DFT results

[PBE+U] FeVO(PO4) in C2/c, monoclinic: volume = 11.6 Å³ per atom
[DFT-PBE] HfCo3B2 in P6/mmm, hexagonal: volume = 10.2 Å³ per atom [measured: volume 10.27 Å³/atom (diffraction)]
[DFT-r2SCAN] K2MnS2 in Ibam, orthorhombic: volume = 26.7 Å³ per atom [measured: volume 27.06 Å³/atom (diffraction)]
[r²SCAN+U, with Eu³⁺ and U = 5 eV] Eu2O2(SO4) in C2/c, monoclinic, U: 5, valence: 3: position of the highest filled 4f level by r2SCAN+U = -3.7 eV, position of the lowest empty 4f level by r2SCAN+U = 2.0 eV
[DFT-r2SCAN] LiAsSe2 in R-3, rhombohedral: net moment = 0.00 μB per atom
[DFT-r2SCAN] CsBrO4 in I41/amd, tetragonal: electronic permittivity by r2SCAN = 2.40
[r²SCAN+rVV10] CsRb3Br6 in I4mm: volume = 41.8 Å³ per atom
[DFT-PBE] NaMnTiI7 in Cmc21: net moment = 0.00 μB per atom
[LAK] SrZn2P2 in P-3m1, trigonal: volume = 21.1 Å³ per atom
[DFT-r2SCAN] Li2O in P4/n: volume = 8.2 Å³ per atom [measured: Li2O (Fm-3m): volume 8.26 Å³/atom (diffraction)]
[DFT-PBEsol] chalcopyrite ZnSiAs2: energy of formation = -0.17 eV per atom [measured: formation enthalpy -92.9 kJ/mol]
[r²SCAN+rVV10] CsCu3I4 in P2, monoclinic: density = 4.96 g/cm³, energy above competing phases = 40 meV/atom, cohesive energy = 2.93 eV/atom
[DFT-r2SCAN] LiMg2Zr4Cu in P4/mmm, tetragonal: net moment = 0.00 μB per atom
[DFT-r2SCAN] Cs2BaSn6 in P-3m1, trigonal: energy of formation = -0.40 eV per atom
[DFT-r2SCAN] CaNiN in P42/mmc, tetragonal: volume = 14.6 Å³ per atom [measured: volume 14.98 Å³/atom (diffraction)]
[DFT-r2SCAN] Ti3VNi4Sn4 in P-43m, cubic: largest atomic moment = 1.60 μB, magnetisation = 0.06 T, size of the spin polarisation at Fermi level = 92 %, lead of parallel spins over the best other order = 23 meV per magnetic atom
[DFT-HSE06] TaI4 in C2/m, monoclinic: computed band gap = 1.16 eV
[r²SCAN+rVV10] NaYCu2O4 in P21/m, monoclinic: density = 5.16 g/cm³, energy above competing phases = 34 meV/atom, cohesive energy = 5.06 eV/atom
[DFT-HSE06] SbAsS2F2 in Pmc21, orthorhombic: computed least direct gap = 2.39 eV
[r²SCAN linear response] Ni2ScRuO6 in R3, rhombohedral, transition: Curie: Curie-Weiss temperature by linear response = -565 K, magnon bandwidth by linear response = 182 meV, spin-wave stiffness by linear response = 1881 meV Å²
[DFT-PBE] Li2ZnSiO4 in Pmn21: energy of formation = -2.29 eV per atom
[DFT-r2SCAN] K2NiP2 in Cmcm, orthorhombic: density = 2.63 g/cm³, cohesive energy = 2.99 eV/atom, states at Fermi level = 0.406 per eV per atom
[r²SCAN+D4] PH3S in P-1, triclinic: volume = 14.8 Å³ per atom
[DFT-r2SCAN] ThHfO4 in I41/amd, tetragonal: density = 8.18 g/cm³, energy above competing phases = 251 meV/atom, cohesive energy = 7.69 eV/atom